How well do first-principles methods describe LaSbOSe2 (P4/nmm)?

Lattice constant a: calculated: DFT-PBE 4.102 Å | lab: 4.143 Å (powder, X-ray diffraction)
Lattice constant c: calculated: DFT-PBE 14.69 Å | lab: 14.345 Å (powder, X-ray diffraction)
Band gap: calculated: rev-vdW-DF2 0.00 eV; DFT-HSE06 0.16 eV; r2SCAN+rVV10 0.00 eV; optB86b-vdW 0.00 eV | lab: 1.0 eV (powder, diffuse reflectance)